Calculated properties

ScCo2Pb (Fm-3m) was studied in DFT-HSE06, where its net magnetic moment μ equals 0.79 μ_B/atom.

Within DFT-PBEsol, cubic AsLi2Rb (Fm-3m, #225) is found to have a static dielectric constant of 25.4.

Within DFT-PBEsol, MgCuGa (I4mm) (on the lattice of MgPdGa) is found to have a (ρλ)_ab of 7.663 10⁻¹⁶ Ω m² and a ρ_0λ along c of 11.28 10⁻¹⁶ Ω m².

triclinic calcium pyrovanadate (Ca2V2O7) (P-1, #2) (-1% equibiaxial strain in (001)) was studied in DFT-PBEsol, where its static dielectric constant equals 13.6.

rhombohedral AgLaMgPd (R3m, #160) was studied in DFT-PBEsol, where its softest optical mode frequency at q = 0 (negative if unstable) equals 89.43 cm⁻¹, its basal-plane ρ_e-ph at room temperature equals 15.76 uOhm cm, its e-ph resistivity at room temperature (I ∥ c) equals 40.75 uOhm cm, its electron-phonon coupling constant λ equals 0.336 and its electronic mean free path at room temperature equals 8.109 nm.

monoclinic Li2Na2O4Pt (C2/m, #12) was studied in DFT (LDA) (remark: doubtful: it includes the strain energy of another functional's geometry), where its E_form equals -1.61 eV per atom.

hexagonal BrCl2K (P63/mmc, #194) was studied in DFT-r2SCAN, where its atomic volume equals 40.2 Å^3/atom.

rhombohedral CaCl6GeNa2 (R3, #146) (-2.25% equibiaxial strain in (0001)) was studied in DFT-r2SCAN, where its lattice parameter along the a axis equals 6.771 Å, its lattice parameter c equals 19.03 Å, its calculated density equals 2.449 g cm⁻³, its average nearest-neighbor distance ⟨d_NN⟩ equals 2.684 Å, its smallest first-neighbour distance of chlorine equals 2.650 Å and its first-shell Cl bond distance (max.) equals 2.838 Å.

PtAl7 (P-1) was studied in HISS, where its theoretical E_gap equals 0.00 eV.

cubic AgMgPtZr (F-43m, #216) was studied in TM, where its E_form equals -0.51 eV per atom.

Within DFT-r2SCAN, YRuIr (Imma) (-3% biaxial strain in the (001) plane) (remark: without LO-TO splitting) is found to have an ω_max(Γ) of 253 cm⁻¹.

Within DFT-HSE06, ScNbCo4 (F-43m) (+2% biaxial strain in the (110) plane, other dimensions held) is found to have a softest optical mode frequency at q = 0 (negative if unstable) of 46.65 cm⁻¹.

Within DFT-PBEsol, orthorhombic Sb2SnSrZn (Cmc21, #36) is found to have a softest optical mode frequency at q = 0 (negative if unstable) of 42.08 cm⁻¹.

Ca2CoO3 (P-3m1) was studied in PET-OMat-S (machine-learned potential), where its atomic volume equals 12.5 Å^3/atom. Measurements on Ca2CoO3 (Cm) find a volume of 19.71 Å³/atom (diffraction).

InGa3Te3Se (P3m1) (-1.5% biaxial strain in the (0001) plane) was studied in DFT (LDA), where its atomic volume equals 28.1 Å^3/atom.

Within HSE12s+SOC, cubic O8SnTi3 (P-43m, #215) (at the lattice parameters of Zr3SnO8) (remark: without LO-TO splitting) is found to have an ω_max(Γ) of 714 cm⁻¹.

tetragonal Nb3Se2V (P4mm, #99) was studied in optB88-vdW, where its mean density of states in a window of roughly ±0.4 eV centred on E_F equals 0.629 states/eV per atom.

monoclinic BiSSb3Te5 (Pm, #6) (+2.4% strain applied along the [001] axis) was studied in HISS+SOC, where its theoretical E_g (direct) equals 0.185 eV.

Within DFT-r2SCAN, tetragonal Cu2O2Sr (I41/amd, #141) (+1.6% strain applied along the [110] axis) is found to have a softest optical mode frequency at q = 0 (negative if unstable) of 56.50 cm⁻¹, a mean clamped-ion dielectric constant of 5.544 and a n_∞ (orientational average) of 2.355.

hexagonal CdSiY (P-62m, #189) (at the lattice parameters of YAgSi) was studied in DFT-r2SCAN, where its basal-plane ρ_e-ph at room temperature equals 90.15 uOhm cm, its e-ph resistivity at room temperature (I ∥ c) equals 80.52 uOhm cm, its electron-phonon coupling constant λ equals 0.807 and its electronic mean free path at room temperature equals 2.424 nm.

Within DFT (LDA), Ru2InSn (P4/mmm) is found to have a mean density of states in a window of roughly ±0.2 eV centred on E_F of 0.492 states/eV per atom.

Within PET-OMat-S (machine-learned potential), orthorhombic HfSc2Te4 (Cmmm, #65) is found to have an E_form of -1.05 eV per atom.

Within GW (G0W0@r2SCAN), rhombohedral Cd4MgSe2Te3 (R3m, #160) is found to have a theoretical E_g (direct) of 1.334 eV.

trigonal IO6PtRb (P312, #149) (-1.6% equibiaxial strain in (11-20)) was studied in DFT-r2SCAN, where its softest optical mode frequency at q = 0 (negative if unstable) equals 73.18 cm⁻¹, its mean clamped-ion dielectric constant equals 3.735 and its n_∞ (orientational average) equals 1.933.